We ran EAM (force field) on PdAg3 in I4/mmm (+3% uniaxial strain along [001]) (remark: without LO-TO splitting) and found that its highest zone-center phonon frequency is 179 cm⁻¹.
When Cu3Pt2 in P63/mmc is calculated with PET-OMat-S (machine-learned potential) (remark: without LO-TO splitting), the highest zone-center phonon frequency is 205 cm⁻¹.
We ran MACE-MPA-0 (machine-learned potential) on CoIr3Sb4Zr4 in P-43m (remark: without LO-TO splitting) and found that its highest zone-center phonon frequency is 221 cm⁻¹.
When MgO in Fm-3m (-1.2% biaxial strain in the (001) plane) is calculated with DFT-PBE (remark: without LO-TO splitting), the highest zone-center phonon frequency is 410 cm⁻¹. Measurements on unstrained MgO (rocksalt, Fm-3m) find a highest zone-centre phonon of 401 cm⁻¹ (powder, IR absorption).
We ran PBE+D3(BJ) on t-tellurium (under 2 GPa pressure) (remark: without LO-TO splitting) and found that its highest zone-center phonon frequency is 129 cm⁻¹. In the lab, Te (P3221) at ambient pressure shows a highest zone-centre phonon of 142 cm⁻¹ (Raman).
We ran PET-OMat-S (machine-learned potential) on AlB2-type zirconium diboride (+1.2% [11-20] uniaxial strain) (remark: without LO-TO splitting) and found that its highest zone-center phonon frequency is 740 cm⁻¹.
We ran DFT-r2SCAN on AgNO3 in R-3c (remark: without LO-TO splitting) and found that its highest zone-center phonon frequency is 1326 cm⁻¹.
We ran MACE-MPA-0 (machine-learned potential) on Ba4Zr3TaO12 in Im-3m (remark: without LO-TO splitting) and found that its highest zone-center phonon frequency is 653 cm⁻¹.
When Al4Co2MoTi in Pmm2 is calculated with EAM (force field) (remark: without LO-TO splitting), the highest zone-center phonon frequency is 314 cm⁻¹.
We ran DFT-PBEsol on NiW in P4/mmm (under biaxial strain of -3.6% in the (001) plane) (remark: without LO-TO splitting) and found that its highest zone-center phonon frequency is 258 cm⁻¹.
When BaO6SrZr2 in Pmm2 is calculated with DFT-PBEsol (remark: without LO-TO splitting), the highest zone-center phonon frequency is 750 cm⁻¹.
We ran vdW-DF-cx on MgCdZn2O4 in Amm2 (+1.6% uniaxial strain along [010]) (remark: without LO-TO splitting) and found that its highest zone-center phonon frequency is 583 cm⁻¹.